{"compound": "TaMoFe4", "space_group": "P-3m1, No. 164", "method": "DFT-PBEsol", "remark": "doubtful", "net magnetic moment μ [μB per atom]": 0.31}
{"compound": "W2MoCo", "space_group": "R-3m, No. 166", "method": "DFT-r2SCAN", "net magnetic moment μ [μB per atom]": 0.39}
{"compound": "ErIrSi3", "space_group": "I4mm, No. 107", "system": "+0.8% uniaxial strain parallel to [001]", "method": "PBEsol+SOC", "net magnetic moment μ [μB per atom]": 0.48}
{"compound": "VPt2SSe5", "space_group": "P3m1", "method": "HSE12", "net magnetic moment μ [μB per atom]": 0.12}
{"compound": "TaMnPd6", "space_group": "P4/mmm", "system": "at 10 GPa", "method": "AM05", "net magnetic moment μ [μB per atom]": 0.56}
{"compound": "Ba2Mn2O5", "space_group": "P4/mmm, No. 123", "method": "HISS", "remark": "not the ground state", "net magnetic moment μ [μB per atom]": 0.89}
{"compound": "La2CoPtC", "space_group": "P4/mmm, No. 123", "system": "cell parameters taken from La2CoAuC", "method": "r2SCAN+rVV10", "net magnetic moment μ [μB per atom]": 0.00}
{"compound": "cubic double perovskite Ba2FeMoO6", "system": "-1.6% biaxial strain parallel to (110)", "method": "DFT-r2SCAN", "net magnetic moment μ [μB per atom]": 0.40, "expt.": "unstrained Ba2FeMoO6 (Fm-3m): saturation moment per atom = 0.36 μB (powder, SQUID magnetometry)"}